crystal; symmetry; system; method; remark; result; lab value
Ca4Ag2BiSbS8; C2/m; -; HSE06; -; "mass per unit volume 4.413 g/cm^3; mean NN distance 2.799 Å; lattice parameter along the a axis 13.74 Å; length of lattice vector b 8.039 Å; c 7.994 Å; conventional unit cell angle β 124.8 degrees"; -
Ru₃WNi₂Cu₂Al₈; Fmmm; -; r²SCAN; -; formation energy -0.46 eV/atom; -
Cu₂HgSnS₄; I4̄2m; germanium substituting for copper (Ge_Cu), 1-in-8 replacement; r²SCAN; -; substitution energy 2.21 eV; -
CoCu₇; P2₁/m; -; MACE-MPA-0 (machine-learned potential); -; V/N 11.9 A^3/atom; -
CsAgTeCl6; P312; (11-20) surface, 10.4 Å film; HSE06; -; computed minimum vertical band gap 2.871 eV; -
Hf₄Zn₅GaAl₆; Cm; dopants on mutually distant sites; HSE06; doubtful: it includes the strain energy of another functional's geometry; E_int of the pair (< 0 for attraction) 0.034 eV; -
Co₂Ni; -; thin film exposing the (001) face, film thickness ~10 Å, {100}-oriented with respect to the parent cubic axes, Ru in place of the outermost Co; PBEsol; -; "mean NN distance 2.434 Å; thickness between the outermost atoms 8.910 Å; distance from a substituent to the closest unsubstituted atom of the slab 2.463 Å"; -
ZrMoAl₆; P4/mmm; -; r²SCAN+SOC; -; DOS within ~0.4 eV of EF 0.329 states/eV per atom; -
(010)-oriented MgSbSe₂Br surface; C2/m; slab thickness = 7.9 Å; PBEsol; -; computed minimum vertical band gap 1.703 eV; -
(010)-oriented ordered Cd₀.₈Hg₀.₂S₀.₈Te₀.₂ surface; Imm2; slab thickness = 8.5 Å; LDA; -; electron affinity χ 4.54 eV; -
(100)-oriented Nb₃Ge₂ surface; P4/mbm; slab thickness = 13.6 Å; mBEEF; -; DOS within ~0.2 eV of EF 0.572 states/eV per atom; -
Sn₂S₃ (ditin trisulfide); P2₁/m; -; BEEF-vdW; -; formation energy -0.42 eV/atom; Sn2S3 (Pnma): formation enthalpy -254.5 kJ/mol (powder, 298 K, Knudsen effusion mass loss)